## LaBiFe2O6 [R3], -1.6% biaxial strain in the (0001) plane
r²SCAN results
mean atomic volume: 12.2 Å³ per atom

## ErS [F-43m]
PET-OMat-S (machine-learned potential) results
mean atomic volume: 27.8 Å³ per atom
observed: ErS (Fm-3m): volume 20.15 Å³/atom (diffraction)

## vysotskite (PdS) [P42/m], at 3 GPa
GGA-PBE results
mean atomic volume: 17.2 Å³ per atom
observed: PdS (P42/m) at ambient pressure: volume 17.08 Å³/atom (diffraction)

## Fe3GaO [Pm-3m]
GGA-PBEsol results
mean atomic volume: 10.7 Å³ per atom

## In2GaSeS3 [P3m1]
PBE+D3(BJ) results
mean atomic volume: 24.7 Å³ per atom

## Ti6AlSiC4 [P-6m2], +2% biaxial strain in the (0001) plane
GGA-PBE results
mean atomic volume: 12.8 Å³ per atom

## CdGa2O4 [R3m]
GGA-PBEsol results
mean atomic volume: 11.9 Å³ per atom

## FeSi [P63/mmc], started as NiAs type
GGA-PBE results
mean atomic volume: 11.6 Å³ per atom

## YAgGe [P-62m], -3% uniaxial strain parallel to [11-20]
r²SCAN results
mean atomic volume: 20.3 Å³ per atom

## Ag4NBr [P-43m]
revPBE results
mean atomic volume: 26.8 Å³ per atom

## ordered TaGe0.5Si1.5 [Amm2]
GGA-PBEsol results
mean atomic volume: 14.8 Å³ per atom

## ZnSO4 [F-43m]
GGA-PBE results
mean atomic volume: 20.5 Å³ per atom
observed: ZnSO4 (Pnma): volume 11.48 Å³/atom (diffraction)

## WN [P63/mmc]
PET-OMat-S (machine-learned potential) results
mean atomic volume: 10.3 Å³ per atom
observed: WN (P-6m2): volume 10.23 Å³/atom (diffraction)

## NbSi3C2Ge2 [P3m1]
rVV10 results
mean atomic volume: 15.7 Å³ per atom

## Zr2SiN4 [Imma]
PET-OMat-S (machine-learned potential) results
mean atomic volume: 12.0 Å³ per atom

## Hf3Zr3AlGe [R-3]
SevenNet-l3i5 (machine-learned potential) results
mean atomic volume: 20.2 Å³ per atom

## 39R-SiC [R3m], +1.5% uniaxial strain along [0001]
Tersoff (force field) results
mean atomic volume: 10.5 Å³ per atom
observed: unstrained SiC (P3m1): volume 10.35 Å³/atom (diffraction)

## 1T-RhTe2 [P-3m1]
MACE-MPA-0 (machine-learned potential) results
mean atomic volume: 25.3 Å³ per atom
observed: RhTe2 (Pa-3): volume 22.27 Å³/atom (diffraction)

## Ag2AuBi [F-43m]
GGA-PBEsol results
mean atomic volume: 20.0 Å³ per atom

## AgIn [C2/m], biaxially strained by +3% in the (001) plane
r2SCAN+SOC results
mean atomic volume: 21.7 Å³ per atom

## YTaTe4 [P-6m2], pressurized to 1.5 GPa
MACE-MPA-0 (machine-learned potential) results
mean atomic volume: 30.0 Å³ per atom

## bcc In
r²SCAN results
mean atomic volume: 26.8 Å³ per atom
observed: In (I4/mmm): volume 25.49 Å³/atom (diffraction)

## In2GaP3 [P3m1]
GFN1-xTB (tight binding) results
mean atomic volume: 24.9 Å³ per atom

## IrRhCo2 [P3m1]
SevenNet-l3i5 (machine-learned potential) results
mean atomic volume: 12.8 Å³ per atom